Calculated properties

| formula | space group | system | lab value | method | V/N [A^3/atom] |
|---|---|---|---|---|---|
| Mo2BP | P63/mmc | - | - | PET-OMAD-S (machine-learned potential) | 12.7 |
| rock-salt BaO | Fm-3m | - | - | optB88-vdW | 22.1 |
| SnF4 | I-43m | - | SnF4 (I4/mmm): volume = 13.01 Å³/atom (diffraction) | PET-OMat-S+D3(BJ) (machine-learned potential) | 14.7 |
| GaIn2Sc4N7 | R3m | - | - | r²SCAN | 11.5 |
| Zn2LaBaSi2 | P-3m1 | -2% biaxial strain in the (0001) plane | - | SevenNet-l3i5 (machine-learned potential) | 24.2 |
| SnGe5N8 | F-43m | - | - | r2SCAN+SOC | 10.5 |
| Al2Pt3Sc | P4/mmm | - | - | GGA-PBEsol | 15.3 |
| Al4S2TeSe3 | P1 | - | - | GGA-PBEsol | 24.9 |
| NiPt2Fe | P4/mmm | - | - | HSE03 | 13.8 |
| LuAsO4 | I41/a | - | LuAsO4 (I41/amd): volume = 12.53 Å³/atom (diffraction) | MACE-MPA-0 (machine-learned potential) | 11.5 |
| BaSrSn2N4 | I-4 | - | - | PET-MAD-S 1.6 (machine-learned potential) | 17.7 |
| GaAl5SbAs5 | P3m1 | - | - | WC | 23.9 |
| AlAgSc | Amm2 | - | - | HSE | 19.0 |
| HfTiO4 | Pmn21 | - | - | PET-OMAD-S (machine-learned potential) | 9.3 |
| Sc3SnO | Pm-3m | - | - | r²SCAN | 17.4 |
| Au2Rb2SeS | Amm2 | - | - | PET-OMat-S (machine-learned potential) | 34.3 |
| CdAg2SiSe2Te2 | C2 | - | - | GGA-PBEsol | 27.5 |
| SnInSb | F-43m | - | - | PET-OMat-S (machine-learned potential) | 31.6 |
| NiSe2 | P-3m1 | - | NiSe2 (Pa-3): volume = 17.67 Å³/atom (diffraction) | DFT-LDA | 16.8 |
| Zr2CO | R-3m | at 2 GPa | - | r²SCAN | 12.5 |
| Zn3Ni2Co | P4/mmm | - | - | HSE | 11.7 |
| PbTiBa2O6 | Fm-3m | - | - | rSCAN | 14.1 |
| GaZn2Ti3 | P4/mmm | -0.75% biaxial strain in the (001) plane | - | PET-OMat-S (machine-learned potential) | 15.5 |
| MnFe2Si | Fm-3m | - | volume = 10.92 Å³/atom (diffraction) | SevenNet-l3i5 (machine-learned potential) | 10.9 |
| Ag4TiSc | P4/mmm | - | - | HSE | 18.0 |
| BiSI | P21/m | - | BiSI (Pnma): volume = 29.62 Å³/atom (diffraction) | optB88-vdW | 35.1 |
| In6As5N | P31m | +1% biaxial strain in the (10-10) plane | - | CHGNet 0.3.0+D3(BJ) (machine-learned potential) | 25.7 |
| AlHfTi6 | P-6m2 | - | - | HSE | 17.7 |
| beta-BeO | - | +2% uniaxial strain along [110] | unstrained BeO (P42/mnm): volume = 6.97 Å³/atom (diffraction) | r²SCAN | 7.2 |
| Mg3Zn3S4Se2 | P3m1 | - | - | PET-MAD-S 1.6 (machine-learned potential) | 22.2 |
| ZrNa2Rb2S3Se | P1 | - | - | vdW-DF3-opt1 | 33.7 |
| Cr3Si-type PtTi3 | - | - | volume = 15.91 Å³/atom (diffraction) | HSE | 15.7 |